- hexagonal boron nitride, external pressure of 2 GPa: r²SCAN+rVV10 (remark: doubtful) lattice thermal conductivity κL along c at 300 K 12.72 W/m·K [experiment: BN (hexagonal (α-BN), P63/mmc) at ambient pressure: thermal conductivity = 2.9 W/(m K) (along c)]
- YAsO3 (#160): r2SCAN meta-GGA (remark: doubtful) lattice thermal conductivity κL along c at 300 K 6.509 W/m·K
- ordered Ga0.25Al0.75N (#160): DFT (PBEsol) (remark: doubtful) lattice thermal conductivity κL along c at 300 K 57.35 W/m·K
- ordered Cd0.75Mg0.25S0.5Te0.5 (#160): r2SCAN meta-GGA (remark: doubtful: two programs disagree under PBEsol) lattice thermal conductivity κL along c at 300 K 2.735 W/m·K
- ordered Mg0.5Cd0.25Zn0.25O (#160): DFT (PBEsol) (remark: doubtful) lattice thermal conductivity κL along c at 300 K 3.170 W/m·K
- SnHfS4 (#164), SL with (m, n) = (1, 1): r²SCAN+D3(BJ) (remark: doubtful: two programs disagree under rVV10) lattice thermal conductivity κL along c at 300 K 1.348 W/m·K
- ordered In0.25Ga0.75P0.75As0.25 (#156): r2SCAN meta-GGA (remark: doubtful) lattice thermal conductivity κL along c at 300 K 29.86 W/m·K
- ordered In0.25Ga0.75N (#156): DFT (PBEsol) (remark: doubtful) lattice thermal conductivity κL along c at 300 K 56.16 W/m·K [experiment: In0.25Ga0.75N (alloy, P63mc): thermal conductivity = 2.8 W/(m K) (film, 608 nm, 295 K, time-domain thermoreflectance)]